formula  space group  system  functional  remark  result  experiment
GeSi2N4  Cc  [001] axis strained uniaxially by -1%  PBEsol  doubtful  hole eff. mass (directional harmonic avg.) 1.264 m_0  -
HfZrTi2Ge4Si4  C2  +2.4% strain along [100], no Poisson relaxation  PBE  -  density of states within about 0.4 eV of the Fermi energy 0.367 states/eV per atom  -
antifluorite dimagnesium stannide  Fm-3m  [001]–[110] shear strain: +3%  optB88-vdW  doubtful: differences from other cells or methods may come from unequal k-meshes, smearings or other settings; without LO-TO splitting  ω_max(Γ) 233 cm^-1  unstrained Mg2Sn (antifluorite, Fm-3m): highest zone-centre phonon 221 cm⁻¹ (ceramic, 300 K, Raman spectroscopy)
rock salt NaCl  -  -  GW (G0W0@PBE)  -  theoretical minimum direct band gap 8.035 eV  band gap 8.97 eV
ordered Al0.5In0.5N  P3m1  -  r2SCAN  -  volume 12.9 A^3/atom  -
ZnSO4 (zinc(II) sulfate)  F-43m  -  PBE+D3(BJ)  -  conduction-band effective mass 0.48 m_0  -
RhTe (rhodium monotelluride)  P63/mmc  -  PBEsol  doubtful  ⟨v_F⟩ 5.061 10⁵ m/s  -
Nb3Mo3PtAl  Pmm2  (100) plane strained biaxially by -2.25%  PBEsol  -  lattice parameter a 5.083 Å; lattice constant b 4.931 Å; lattice constant c 4.930 Å; calculated density 10.60 g cm⁻³; mean nearest-neighbour (NN) spacing 2.540 Å; d_min(Nb–first shell) 2.433 Å  -